molybdenum diphosphide (MoP2) (C2/m), -2.4% strain applied along the [001] axis; OFR2; D(E) averaged from about 0.2 eV below to about 0.2 eV above EF 0.296 states/eV per atom
SnCu2GeO6 (Pmm2); OFR2; D(E) averaged from about 0.2 eV below to about 0.2 eV above EF 0.457 states/eV per atom
rutile VO2 (P42/mnm), +1.5% shear strain between [001] and [100]; PBEsol+U (remark: doubtful: the run may have ended in a false, metastable or unconverged electronic or spin state); D(E) averaged from about 0.2 eV below to about 0.2 eV above EF 0.174 states/eV per atom; electron spin polarization in an energy window around EF 100 %; maximum local spin moment 1.003 μB; shear stress τ 1.249 GPa
MoTi3C3N (R3m), (10-10) plane strained biaxially by -1.5%; r2SCAN; D(E) averaged from about 0.2 eV below to about 0.2 eV above EF 0.356 states/eV per atom; ΔE vs. the undeformed cell 9.188 meV per atom; ⟨σ∥⟩ (tension positive) -10.04 GPa
nickel germanide (NiGe) (P63/mmc); TASK; D(E) averaged from about 0.2 eV below to about 0.2 eV above EF 0.438 states/eV per atom; avg. Fermi velocity vF 7.354 10⁵ m/s
In3GaAs3Bi (P4/mmm); PBEsol; D(E) averaged from about 0.2 eV below to about 0.2 eV above EF 0.536 states/eV per atom
ZnIr3Re2 (P4/mmm); LDA; D(E) averaged from about 0.2 eV below to about 0.2 eV above EF 0.663 states/eV per atom
SbPS (P4/nmm); HSE06+D3(BJ); D(E) averaged from about 0.2 eV below to about 0.2 eV above EF 0.209 states/eV per atom
Hf2GeAs3 (P-4m2); PBEsol; D(E) averaged from about 0.2 eV below to about 0.2 eV above EF 0.319 states/eV per atom
Sc2AgMg (Cmcm); PBEsol; D(E) averaged from about 0.2 eV below to about 0.2 eV above EF 0.946 states/eV per atom
Ti2SSeTe2 (R3m), at the lattice parameters of Mo2SSeTe2; rVV10; D(E) averaged from about 0.2 eV below to about 0.2 eV above EF 0.834 states/eV per atom
PbAl8 (I4/mmm), at the lattice parameters of Al8Ge; PBEsol; D(E) averaged from about 0.2 eV below to about 0.2 eV above EF 0.403 states/eV per atom
inverse perovskite InSc3N, (111) plane strained biaxially by +2.4%; LDA; D(E) averaged from about 0.2 eV below to about 0.2 eV above EF 0.508 states/eV per atom
lead iron tantalate (Pb2FeTaO6) (P4/mmm), (110) plane strained biaxially by -2.4%; PBEsol (remark: not the ground state); D(E) averaged from about 0.2 eV below to about 0.2 eV above EF 0.329 states/eV per atom; electron spin polarization in an energy window around EF -54.79 %; maximum local spin moment 2.536 μB; vs observed: unstrained Pb2FeTaO6 (alloy, R3m): ordered moment 3.08 μB (for Fe, 10 K, neutron powder diffraction)
PdMo5TiTa (Immm), at the lattice parameters of TaTiNb5Pd; r2SCAN; D(E) averaged from about 0.2 eV below to about 0.2 eV above EF 1.069 states/eV per atom
Cu3SbSe4 (I-42m), (110) plane strained biaxially by -0.75%; LDA; D(E) averaged from about 0.2 eV below to about 0.2 eV above EF 0.304 states/eV per atom
ordered Ta0.5Nb0.5C (P-6m2), pressure: 20 GPa; r2SCAN; D(E) averaged from about 0.2 eV below to about 0.2 eV above EF 0.338 states/eV per atom; avg. Fermi velocity vF 4.961 10⁵ m/s
Y4PAsSb2 (P2/m); vdW-DF-C09; D(E) averaged from about 0.2 eV below to about 0.2 eV above EF 0.151 states/eV per atom
Ru2BiScO6 (C2/m); rSCAN; D(E) averaged from about 0.2 eV below to about 0.2 eV above EF 0.537 states/eV per atom
InNaAs (P-1); optB88-vdW; D(E) averaged from about 0.2 eV below to about 0.2 eV above EF 0.097 states/eV per atom
C15 Co2Zr (Fd-3m); LAK; D(E) averaged from about 0.2 eV below to about 0.2 eV above EF 1.224 states/eV per atom
Pb2Se3 (R-3c), (0001) plane strained biaxially by +1%; rev-vdW-DF2; D(E) averaged from about 0.2 eV below to about 0.2 eV above EF 0.941 states/eV per atom; ΔE vs. the undeformed cell 0.640 meV per atom; ⟨σ∥⟩ (tension positive) 0.403 GPa
Hf2CAs (P63/mmc), +2% (0001) biaxial strain, out-of-plane dimension fixed; HSE06; D(E) averaged from about 0.2 eV below to about 0.2 eV above EF 0.363 states/eV per atom; ΔE vs. the undeformed cell 15.06 meV per atom; ⟨σ∥⟩ (tension positive) 7.250 GPa
φ-In2Ag (I4/mcm), -0.75% strain applied along the [001] axis; r2SCAN; D(E) averaged from about 0.2 eV below to about 0.2 eV above EF 0.383 states/eV per atom
CoNb (Pmma); HISS; D(E) averaged from about 0.2 eV below to about 0.2 eV above EF 0.623 states/eV per atom; avg. Fermi velocity vF 3.929 10⁵ m/s
SnGa2Rh2 (P-3m1); r2SCAN; D(E) averaged from about 0.2 eV below to about 0.2 eV above EF 0.470 states/eV per atom; GH 43.97 GPa; Hill Young's modulus EH 119.6 GPa; elastic tensor component C11 208.9 GPa; elastic tensor component C12 92.09 GPa; elastic tensor component C13 107.4 GPa
CrB-type vanadium monoboride, under uniaxial strain of -2.25% in the [100] direction, other dimensions fixed; LDA; D(E) averaged from about 0.2 eV below to about 0.2 eV above EF 0.306 states/eV per atom; avg. Fermi velocity vF 4.162 10⁵ m/s
IrGe (P21/c); PBEsol; D(E) averaged from about 0.2 eV below to about 0.2 eV above EF 0.139 states/eV per atom; GH 80.86 GPa; Hill Young's modulus EH 213.4 GPa; νH 0.320; longitudinal wave speed cL in a polycrystal 4.537 km s⁻¹; shear sound speed (polycrystalline) 2.335 km s⁻¹
Cd2Ag2La (I4/mmm); SG4; D(E) averaged from about 0.2 eV below to about 0.2 eV above EF 0.698 states/eV per atom
Sc2OS2 (P4/nmm), (001) plane strained biaxially by +1.2%; TM; D(E) averaged from about 0.2 eV below to about 0.2 eV above EF 0.184 states/eV per atom; ΔE vs. the undeformed cell 2.823 meV per atom; ⟨σ∥⟩ (tension positive) 2.554 GPa
CuSc3O (Cmcm), pressure: 1.5 GPa; r2SCAN; D(E) averaged from about 0.2 eV below to about 0.2 eV above EF 0.828 states/eV per atom
Sc2CuC2 (C2/m); PBEsol; D(E) averaged from about 0.2 eV below to about 0.2 eV above EF 0.478 states/eV per atom